## Mo1 Ni1 Sb2 [P63/mmc]
PBEsol results
elastic stiffness coefficient c33: 233.6 GPa
elastic stiffness coefficient c44: 118.9 GPa
isotropic Poisson ratio (VRH): 0.297
longitudinal acoustic velocity (polycrystalline average): 5.065 km/s
transverse wave speed c_T in a polycrystalline solid: 2.723 km/s
θ_D from elastic constants: 343.6 K

## Ca4 Cl1 Sb1 Se2 [I4/mmm], cell parameters taken from Ca4AsSe2Cl
PBEsol results
elastic stiffness coefficient c33: 102.7 GPa
elastic stiffness coefficient c44: 21.14 GPa
isotropic Poisson ratio (VRH): 0.257
longitudinal acoustic velocity (polycrystalline average): 4.975 km/s
transverse wave speed c_T in a polycrystalline solid: 2.846 km/s
θ_D from elastic constants: 320.7 K

## VCrGaC [P-3m1]
PBEsol results
elastic stiffness coefficient c33: 345.5 GPa
elastic stiffness coefficient c44: 157.7 GPa
isotropic Poisson ratio (VRH): 0.225
longitudinal acoustic velocity (polycrystalline average): 7.436 km/s
transverse wave speed c_T in a polycrystalline solid: 4.428 km/s
θ_D from elastic constants: 653.2 K

## H5 In1 K2 [P4/mmm]
HSE06 results
elastic stiffness coefficient c33: 58.70 GPa
elastic stiffness coefficient c44: 7.76 GPa
isotropic Poisson ratio (VRH): 0.266
longitudinal acoustic velocity (polycrystalline average): 3.626 km/s
transverse wave speed c_T in a polycrystalline solid: 2.046 km/s
θ_D from elastic constants: 258.2 K

## Ag1 Li1 Ni2 Sc4 [R-3m]
PBEsol results
elastic stiffness coefficient c33: 128.7 GPa
elastic stiffness coefficient c44: 34.23 GPa
isotropic Poisson ratio (VRH): 0.333
longitudinal acoustic velocity (polycrystalline average): 5.128 km/s
transverse wave speed c_T in a polycrystalline solid: 2.564 km/s
θ_D from elastic constants: 333.1 K

## Hf2 N2 Se1 [P63/mmc]
PBEsol results
elastic stiffness coefficient c33: 274.5 GPa
elastic stiffness coefficient c44: 86.63 GPa
isotropic Poisson ratio (VRH): 0.302
longitudinal acoustic velocity (polycrystalline average): 5.134 km/s
transverse wave speed c_T in a polycrystalline solid: 2.736 km/s
θ_D from elastic constants: 372.6 K

## Ag2 Co2 In3 Sb3 [P3m1]
PBEsol results
elastic stiffness coefficient c33: 99.55 GPa
elastic stiffness coefficient c44: 35.62 GPa
isotropic Poisson ratio (VRH): 0.358
longitudinal acoustic velocity (polycrystalline average): 3.723 km/s
transverse wave speed c_T in a polycrystalline solid: 1.749 km/s
θ_D from elastic constants: 213.5 K

## Au4 Ca3 Nb1 [P4/mmm]
r²SCAN results
elastic stiffness coefficient c33: 111.4 GPa
elastic stiffness coefficient c44: 23.93 GPa
isotropic Poisson ratio (VRH): 0.380

## P1 Y2 [P4/nmm]
HSE06 results
elastic stiffness coefficient c33: 197.8 GPa
elastic stiffness coefficient c44: 53.77 GPa
isotropic Poisson ratio (VRH): 0.211
longitudinal acoustic velocity (polycrystalline average): 5.544 km/s
transverse wave speed c_T in a polycrystalline solid: 3.355 km/s
θ_D from elastic constants: 386.7 K

## Li1 Ru2 Sc4 [R-3m]
HSE06 results
elastic stiffness coefficient c33: 132.6 GPa
elastic stiffness coefficient c44: 35.72 GPa
isotropic Poisson ratio (VRH): 0.390
longitudinal acoustic velocity (polycrystalline average): 5.036 km/s
transverse wave speed c_T in a polycrystalline solid: 2.140 km/s
θ_D from elastic constants: 270.6 K

## LaIr2Zn2 [I4/mmm]
PBEsol results
elastic stiffness coefficient c33: 188.8 GPa
elastic stiffness coefficient c44: 4.04 GPa
isotropic Poisson ratio (VRH): 0.447

## Ba1 H4 Ti1 [R-3m]
r²SCAN results
elastic stiffness coefficient c33: 148.2 GPa
elastic stiffness coefficient c44: 44.96 GPa
isotropic Poisson ratio (VRH): 0.288
longitudinal acoustic velocity (polycrystalline average): 4.689 km/s
transverse wave speed c_T in a polycrystalline solid: 2.559 km/s
θ_D from elastic constants: 373.6 K

## In4GaAs5 [I-4], on the lattice of In4GaP5
r²SCAN results
elastic stiffness coefficient c33: 121.2 GPa
elastic stiffness coefficient c44: 43.90 GPa
isotropic Poisson ratio (VRH): 0.349
longitudinal acoustic velocity (polycrystalline average): 4.735 km/s
transverse wave speed c_T in a polycrystalline solid: 2.278 km/s
θ_D from elastic constants: 262.3 K

## Li1 Pt5 [P4/mmm], cell parameters taken from Pt5Cu
HSE06 results
elastic stiffness coefficient c33: 123.5 GPa
elastic stiffness coefficient c44: 64.21 GPa
isotropic Poisson ratio (VRH): 0.326
longitudinal acoustic velocity (polycrystalline average): 3.315 km/s
transverse wave speed c_T in a polycrystalline solid: 1.683 km/s
θ_D from elastic constants: 229.7 K

## F6 In1 Tl1 [R-3]
r²SCAN results
elastic stiffness coefficient c33: 68.42 GPa
elastic stiffness coefficient c44: 34.67 GPa
isotropic Poisson ratio (VRH): 0.229
longitudinal acoustic velocity (polycrystalline average): 2.888 km/s
transverse wave speed c_T in a polycrystalline solid: 1.712 km/s
θ_D from elastic constants: 228.9 K

## O4 V1 Y1 [I41/amd]
r²SCAN results
elastic stiffness coefficient c33: 319.1 GPa
elastic stiffness coefficient c44: 49.99 GPa
isotropic Poisson ratio (VRH): 0.332
longitudinal acoustic velocity (polycrystalline average): 7.073 km/s
transverse wave speed c_T in a polycrystalline solid: 3.551 km/s
θ_D from elastic constants: 500.0 K
measured: C33 313.7 GPa (zircon, 300 K, ultrasonic), C44 48.2 GPa (zircon, 300 K, ultrasonic); O4 V1 Y1 (I41/amd): Poisson's ratio 0.33 (single crystal, Nd-doped)

## Ca1 Mo1 O4 [I41/a], P = 16 GPa
r²SCAN results
elastic stiffness coefficient c33: 219.4 GPa
elastic stiffness coefficient c44: 50.50 GPa
isotropic Poisson ratio (VRH): 0.383
longitudinal acoustic velocity (polycrystalline average): 6.537 km/s
transverse wave speed c_T in a polycrystalline solid: 2.843 km/s
θ_D from elastic constants: 425.3 K
measured: Ca1 Mo1 O4 (I41/a) at ambient pressure: Poisson's ratio 0.291 (293 K, Hill average from single-crystal elastic constants), transverse speed of sound 3.06 km/s (293 K, Hill average from single-crystal elastic constants), Debye temperature 432.8 K (298 K, from elastic constants, Hill average from single-crystal elastic constants, ultrasonic pulse); Ca1 Mo1 O4 (powellite, I41/a) at ambient pressure: C33 127 GPa (single crystal, 298 K), C44 36.8 GPa (single crystal, 298 K); Ca1 Mo1 O4 (tetragonal, I41/a) at ambient pressure: longitudinal speed of sound 5.601 km/s (single crystal, 298 K, Hill average of single-crystal constants, adiabatic, ultrasonic pulse)

## CO2 [I-42d]
r²SCAN results
elastic stiffness coefficient c33: 332.3 GPa
elastic stiffness coefficient c44: 183.9 GPa
isotropic Poisson ratio (VRH): 0.166
longitudinal acoustic velocity (polycrystalline average): 10.32 km/s
transverse wave speed c_T in a polycrystalline solid: 6.526 km/s
θ_D from elastic constants: 1089 K
measured: CO2 (Pa-3): Poisson's ratio 0.26 (80 K), longitudinal speed of sound 2.9 km/s (80 K, sound velocity measurement by Yamashita and Kato), transverse speed of sound 1.65 km/s (80 K, sound velocity measurement by Yamashita and Kato); CO2 (solid, Pa-3): Debye temperature 140 K (calorimetric, from low-temperature heat capacity)

## Ba1 Br1 H1 O1 [P63mc], cell parameters taken from SrHOBr
optB88-vdW results
elastic stiffness coefficient c33: 104.7 GPa
elastic stiffness coefficient c44: 10.89 GPa
isotropic Poisson ratio (VRH): 0.427
longitudinal acoustic velocity (polycrystalline average): 3.818 km/s
transverse wave speed c_T in a polycrystalline solid: 1.365 km/s
θ_D from elastic constants: 169.7 K

## Ni1 P1 Rh1 [P4/nmm]
LDA results
elastic stiffness coefficient c33: 493.9 GPa
elastic stiffness coefficient c44: 99.72 GPa
isotropic Poisson ratio (VRH): 0.336
longitudinal acoustic velocity (polycrystalline average): 6.626 km/s
transverse wave speed c_T in a polycrystalline solid: 3.291 km/s
θ_D from elastic constants: 487.3 K

## TeBiCl [P3m1]
r2SCAN+D3(BJ) results
elastic stiffness coefficient c33: 24.49 GPa
elastic stiffness coefficient c44: 10.02 GPa
isotropic Poisson ratio (VRH): 0.262

## Bi1 I6 Mg1 Na1 [P312]
PBEsol results
elastic stiffness coefficient c33: 18.80 GPa
elastic stiffness coefficient c44: 5.08 GPa
isotropic Poisson ratio (VRH): 0.319
longitudinal acoustic velocity (polycrystalline average): 2.191 km/s
transverse wave speed c_T in a polycrystalline solid: 1.130 km/s
θ_D from elastic constants: 111.5 K

## Ni2 Pd1 Pt1 W2 [P4mm]
PBEsol results
elastic stiffness coefficient c33: 347.1 GPa
elastic stiffness coefficient c44: 137.8 GPa
isotropic Poisson ratio (VRH): 0.335
longitudinal acoustic velocity (polycrystalline average): 5.025 km/s
transverse wave speed c_T in a polycrystalline solid: 2.506 km/s
θ_D from elastic constants: 351.3 K

## Al5 Rh2 Ta1 [I4/mmm], P = 6 GPa
PBEsol results
elastic stiffness coefficient c33: 280.1 GPa
elastic stiffness coefficient c44: 119.9 GPa
isotropic Poisson ratio (VRH): 0.254
longitudinal acoustic velocity (polycrystalline average): 6.571 km/s
transverse wave speed c_T in a polycrystalline solid: 3.773 km/s
θ_D from elastic constants: 516.7 K